First-principles data

Task: estimate the DFT (LDA) result for trigonal ZrMoSe2Te2 [P3m1].
Answer: density of states within about 0.2 eV of the Fermi level 0.365 states/eV per atom

Q: What does WC give for trigonal In3NAs2 [P3m1] (biaxially strained by +2% in the (10-10) plane)?
A: The density of states within about 0.2 eV of the Fermi level is 0.138 states/eV per atom.

Task: estimate the vdW-DF2 result for cubic ScMoV4 [F-43m] (fixed ScMoCr4 cell).
Answer: density of states within about 0.2 eV of the Fermi level 1.629 states/eV per atom

Q: What does DFT-HSE06 give for orthorhombic YCoAl2 [Cmcm] (+1% uniaxial deformation along [100])?
A: The density of states within about 0.2 eV of the Fermi level is 0.514 states/eV per atom, the energy relative to the unstrained cell is 0.710 meV/atom and the uniaxial stress, positive in tension is 1.226 GPa.

Task: estimate the SCAN result for rhombohedral TaNb3Mo3Al [R3].
Answer: density of states within about 0.2 eV of the Fermi level 0.614 states/eV per atom

Task: estimate the r²SCAN+rVV10 result for tetragonal HfFeNiSi2 [I-4m2].
Answer: density of states within about 0.2 eV of the Fermi level 0.471 states/eV per atom

Q: What does vdW-DF2 give for Rb2RuClBr5 [I4mm] (on the lattice of Cs2RuClBr5)?
A: The density of states within about 0.2 eV of the Fermi level is 0.719 states/eV per atom, the spin polarisation near the Fermi level is -99.94 % and the largest spin moment on one atom is 1.420 μB.

Task: estimate the DFT-r2SCAN result for orthorhombic WMoRu2 [Pmmm].
Answer: density of states within about 0.2 eV of the Fermi level 0.988 states/eV per atom, mean Fermi velocity 5.101 10⁵ m/s, shear modulus (Hill average) 129.7 GPa, Young's modulus (Hill average) 341.6 GPa, Poisson's ratio (Hill average) 0.317 and longitudinal speed of sound in a polycrystal 5.968 km/s

Q: What does HSE12 give for cubic IrPt [Pm-3m]?
A: The density of states within about 0.2 eV of the Fermi level is 0.882 states/eV per atom and the mean Fermi velocity is 5.673 10⁵ m/s.

Q: What does optB88-vdW give for hexagonal ScZr2Al6 [P6/mmm] (fixed ScZr2Ga6 cell)?
A: The density of states within about 0.2 eV of the Fermi level is 0.407 states/eV per atom.

Q: What does DFT-PBEsol give for orthorhombic YWO4 [Cmmm] (biaxially strained by -1% in the (001) plane)?
A: The density of states within about 0.2 eV of the Fermi level is 0.401 states/eV per atom, the energy relative to the unstrained cell is 2.111 meV/atom and the mean in-plane stress, positive in tension is -2.741 GPa.

Task: estimate the TASK result for hexagonal mercury monoxide [P63mc] (fixed CdO cell).
Answer: density of states within about 0.2 eV of the Fermi level 0.055 states/eV per atom

Q: What does DFT-r2SCAN give for trigonal HfSnSe3Te [P3m1]?
A: The density of states within about 0.2 eV of the Fermi level is 0.097 states/eV per atom.

Q: What does DFT-r2SCAN give for hexagonal AgCuSn [P-6m2] (fixed AgCuGa cell)?
A: The density of states within about 0.2 eV of the Fermi level is 0.222 states/eV per atom and the mean Fermi velocity is 9.700 10⁵ m/s.

Task: estimate the N12 result for tetragonal PtNi4 [I4/m] (-1.5% uniaxial deformation along [110]).
Answer: density of states within about 0.2 eV of the Fermi level 1.519 states/eV per atom, spin polarisation near the Fermi level -74.94 % and largest spin moment on one atom 0.602 μB

Task: estimate the DFT-r2SCAN result for Nb3CuN [Pm-3m].
Answer: density of states within about 0.2 eV of the Fermi level 0.848 states/eV per atom, Drude plasma energy (mean over directions) 4.186 eV and resistivity times mean free path, ρλ (mean over directions) 9.304 10⁻¹⁶ Ω m²

Q: What does DFT-r2SCAN give for cubic TiAgCuSn [F-43m]?
A: The density of states within about 0.2 eV of the Fermi level is 0.709 states/eV per atom and the mean Fermi velocity is 2.915 10⁵ m/s.

Q: What does DFT-r2SCAN give for HfTiMoNi [P4mm]?
A: The density of states within about 0.2 eV of the Fermi level is 0.823 states/eV per atom and the mean Fermi velocity is 3.542 10⁵ m/s.

Q: What does LAK give for cubic Ti6PdPb [Pm-3] (remark: doubtful: the average over energy may be far from the value at the Fermi level itself, and can even change the other way)?
A: The density of states within about 0.2 eV of the Fermi level is 0.885 states/eV per atom.

Q: What does HSE12s give for Gd3GaO [Pm-3m] (-3.6% uniaxial strain along [001], other dimensions held) (remark: not the ground state)?
A: The density of states within about 0.2 eV of the Fermi level is 0.449 states/eV per atom, the spin polarisation near the Fermi level is 35.72 %, the largest spin moment on one atom is 7.179 μB, the energy relative to the unstrained cell is 13.56 meV/atom and the uniaxial stress, positive in tension is -5.673 GPa.

Task: estimate the DFT-r2SCAN result for BaAl2Si2 [P-3m1].
Answer: density of states within about 0.2 eV of the Fermi level 0.119 states/eV per atom

Task: estimate the WC result for Pd4Cu [I4/mmm] (remark: doubtful).
Answer: density of states within about 0.2 eV of the Fermi level 1.761 states/eV per atom

Task: estimate the DFT-HSE06 result for trigonal Ta4Si2CN [P-3m1] (remark: doubtful: the k-mesh, or the interpolation on it, may be too coarse).
Answer: density of states within about 0.2 eV of the Fermi level 0.241 states/eV per atom

Q: What does DFT (LDA) give for monoclinic HfTaWMo [Pm]?
A: The density of states within about 0.2 eV of the Fermi level is 0.948 states/eV per atom and the mean Fermi velocity is 4.586 10⁵ m/s.

Task: estimate the HISS result for orthorhombic Ti4SiCN2 [Pmm2].
Answer: density of states within about 0.2 eV of the Fermi level 0.248 states/eV per atom

Task: estimate the DFT-r2SCAN result for Sr2Cr3As2O2 [I-4m2] (-3% biaxial strain in the (001) plane).
Answer: density of states within about 0.2 eV of the Fermi level 0.394 states/eV per atom, spin polarisation near the Fermi level 29.81 %, largest spin moment on one atom 3.186 μB, energy relative to the unstrained cell 19.64 meV/atom and mean in-plane stress, positive in tension -6.141 GPa
In the lab, unstrained Sr2Cr3As2O2 (I4/mmm) shows an ordered moment of 3.34 μB (for Cr, neutron powder diffraction).

Task: estimate the optB86b-vdW result for monoclinic IrSnSe4 [C2/m] (biaxially strained by +1.6% in the (100) plane).
Answer: density of states within about 0.2 eV of the Fermi level 0.655 states/eV per atom

Task: estimate the LDA (VWN) result for tetragonal Li2Pd3Zn [P4/mmm].
Answer: density of states within about 0.2 eV of the Fermi level 0.200 states/eV per atom

Task: estimate the DFT-r2SCAN result for Sc2HfCu [P4/mmm] (-0.5% uniaxial strain along [001]).
Answer: density of states within about 0.2 eV of the Fermi level 1.025 states/eV per atom, mean Fermi velocity 2.766 10⁵ m/s, energy relative to the unstrained cell 0.170 meV/atom and uniaxial stress, positive in tension -0.430 GPa

Task: estimate the mBEEF result for CoGe2 [C2/m].
Answer: density of states within about 0.2 eV of the Fermi level 0.453 states/eV per atom

Q: What does DFT-HSE06 give for tetragonal ZrNbCO [P4/mmm] (fixed ZrNbCN cell)?
A: The density of states within about 0.2 eV of the Fermi level is 0.314 states/eV per atom and the mean Fermi velocity is 9.071 10⁵ m/s.

Task: estimate the DFT-r2SCAN result for monoclinic PbC2Si5 [Cm].
Answer: density of states within about 0.2 eV of the Fermi level 0.264 states/eV per atom